Calculated properties

Crystal & Symmetry & Case & Method & Remark & Result & measured \\
\hline
Hf₂SnS₆ & C2/m, #12 & - & SevenNet-l3i5+D3(BJ) (machine-learned potential) & - & bulk modulus 43 GPa & - \\
ScGaAl₂N₄ & P4mm, #99 & - & PET-OMAD-S (machine-learned potential) & - & volume per atom 9.4 Å3/atom & - \\
InGaAlP₃ & Cm, #8 & - & PBE & doubtful & me* 0.36 m_e & - \\
ordered Hg₀.₅Zn₀.₅Te & P4̄m2, #115 & indium atom occupying a zinc lattice site, 25% In & revPBE & - & calculated energy separation between the highest filled and lowest empty states 0.000 eV & - \\
moncheite (platinum ditelluride) & - & bismuth atom occupying a tellurium lattice site, 1 in 18 & PBE+D3(BJ) & - & density of states within about 0.4 eV of the Fermi energy 0.368 states/eV per atom & - \\
V₃AsP₂ & Cmcm, #63 & - & PET-OMat-S (machine-learned potential) & - & bulk modulus 152 GPa & - \\
InGaAs2 & P3m1 & neutral As vacancy (site 3 of 6), 48-atom cell, from the pure elements & revPBE+D3(BJ) & doubtful: it includes the strain energy of another functional's geometry & defect formation enthalpy ΔHf 2.63 eV & - \\
ordered Si₀.₅Ge₀.₅C & - & atomically thin sheet & PBE & doubtful: the cell and its end members may not have kept one structure & mixing energy relative to isostructural SiC and GeC sheets 5.705 meV/atom & - \\
BaSrZrTiO₆ & I4̄, #82 & - & MACE-MPA-0 (machine-learned potential) & - & volume per atom 13.8 Å3/atom & - \\
Li2ZnGeO4 & C2/m & (010) surface, 4.4 Å film & PBEsol & - & calculated direct band gap 1.668 eV & - \\
(112̄0)-oriented Si₃C surface & R3m, #160 & 16.5 Å film & r2SCAN & - & E_vac − EF 4.76 eV & - \\
CdAg₃ & Pm3̄m, #221 & - & vdW-DF-C09 & doubtful & density of states within about 0.4 eV of the Fermi energy 0.249 states/eV per atom; alloy formation energy referenced to the Fm3̄m phases of cadmium and silver -65.38 meV/atom & - \\
SnPtTe₄ & P2/m, #10 & indium atom occupying a tin lattice site, 1 in 4 & LDA & - & density of states within about 0.4 eV of the Fermi energy 0.383 states/eV per atom & - \\
Ta2O5 & Pmmn & (010) surface, 13.0 Å film & PBEsol & - & z_max − z_min of the slab's atomic positions 10.98 Å; shortest nearest-neighbor distance 1.876 Å & - \\
(100)-oriented Li₃Cl₂I surface & I4/mmm, #139 & 7.8 Å film & LDA & - & ionization potential (IP) 5.26 eV & - \\
YTaSi₂ & Pmc2₁, #26 & - & SevenNet-0 (machine-learned potential) & - & E_f -0.60 eV/atom & - \\
ordered Ge₀.₅Si₀.₅O₂ & Cmmm, #65 & neutral vacancy on the germanium sublattice, 24-atom cell & PBE & - & average outward breathing displacement of the defect's nearest neighbours 0.080 Å; maximum displacement of a host atom from its unrelaxed position 0.137 Å & - \\
(112̄0)-oriented ordered In₀.₅Al₀.₅P surface & P3m1, #156 & 18.0 Å film & HSE06@PBE & - & calculated band gap Eg 1.99 eV & In0.5Al0.5P (zincblende random alloy, F-43m): smallest direct gap 2.6 eV (film, low-temperature optical absorption) \\
OsRhAl₂ & Fm3̄m, #225 & - & revPBE & - & calculated band gap Eg 0.00 eV & - \\
FePdAs2Se2 & P21 & - & MACE-MPA-0 (machine-learned potential) & - & modulus of rigidity (Hill average) 58.85 GPa; Young's modulus E in the Hill approximation 148.6 GPa; Hill-averaged Poisson ratio 0.263; speed of sound (longitudinal, polycrystalline) 4.964 km/s; transverse wave speed cT in a polycrystalline solid 2.817 km/s; θD from the mean sound velocity 358.9 K & - \\
ruthenium disulfide (RuS₂) & Pnnm, #58 & (001) facet, 14.4 Å film & r2SCAN & - & surface energy γ 1.58 J/m² & - \\
FeCo2Ni & P4/mmm & Al substituting for Fe, 12.5% Al & PBEsol & - & density of states within about 0.4 eV of the Fermi energy 1.015 states/eV per atom; electron spin polarization in an energy window around EF -42.10 %; net spin magnetization integrated over the cell 46.3 μ_B; largest local magnetic moment (spin contribution) 2.572 μ_B & - \\
ordered Mg₀.₅Zn₀.₅O & P3m1, #156 & nitrogen atom occupying an oxygen lattice site (next to 3 Mg and 1 Zn), 1 in 16 & PBE & doubtful & largest local magnetic moment (spin contribution) 0.441 μ_B & - \\
TiPtSe₂Te₂ & Pm, #6 & atomically thin sheet, 1 layer & rev-vdW-DF2 & - & density of states within about 0.2 eV of the Fermi energy 0.349 states/eV per atom & - \\